Al₄Te₃Se₃ in Cm, #8
functional: HSE06
volume: 31 A^3/atom

CoMnV₆ in Cmmm, #65, under 2.5 GPa
functional: r²SCAN+rVV10
DOS within ~0.4 eV of EF: 0.820 states/eV per atom

Se in R3̄m, #166, under 8 GPa
functional: PET-OMat-S+D3(BJ) (machine-learned potential)
volume: 20 A^3/atom
observed: Se (P21/c) at ambient pressure: volume 28.47 Å³/atom (173 K, diffraction)

AlB₂N₃ in C2/m, #12, under 1 GPa
functional: vdW-DF
volume: 11 A^3/atom

Fe₆CAs₂ in P3̄1m, #162, under 10 GPa
functional: HSE06
remark: doubtful: it relaxed to a cell whose proportions differ from the given one's by over 8%
DOS within ~0.2 eV of EF: 0.359 states/eV per atom
spin polarization P close to the Fermi level: -56.59 %
highest spin magnetic moment among all atomic sites: 2.944 μB

SO3 in P21/c
functional: TASK
absorption edge at α = 10 μm⁻¹: 8.018 eV
optical reflectivity at a wavelength of 589 nm: 5.460 %
real refractive index (589 nm): 1.610
extinction coefficient κ (λ = 589 nm): 0.000
real refractive index (193 nm): 1.796
extinction coefficient κ (λ = 193 nm): 0.000

C₂H₆Zn in P2₁/c, #14
functional: CAM-B3LYP
calculated band-gap energy: 8.4 eV

CsCl-type CaHg in Pm-3m
functional: HSE06
elastic stiffness constant C44: 30.97 GPa
Poisson's ratio νH in the Hill approximation: 0.223
longitudinal sound velocity vl (polycrystalline): 3.136 km s⁻¹
transverse wave speed cT in a polycrystalline solid: 1.873 km s⁻¹
Debye characteristic temperature from elastic data: 205.3 K

L12 FePt3 in Pm-3m, +1.6% biaxial strain in the (001) plane
functional: SCAN+rVV10
remark: not the ground state
volume: 14 A^3/atom
observed: unstrained FePt3 (Pm-3m): volume 14.42 Å³/atom (diffraction)

C₁₄H₁₂O₈S₄ in P1̄, #2, +2% equibiaxial strain in (001)
functional: PBEsol+D3(BJ)
calculated lowest direct bandgap: 0.999 eV

GaY₃O₆ in Cmc2₁, #36
functional: mBJ
calculated lowest direct bandgap: 5.981 eV
observed: band gap 5.49 eV (powder, UV-visible absorption)

Ti₃NbP₂ in I4mm, #107
functional: PBEsol
volume: 14 A^3/atom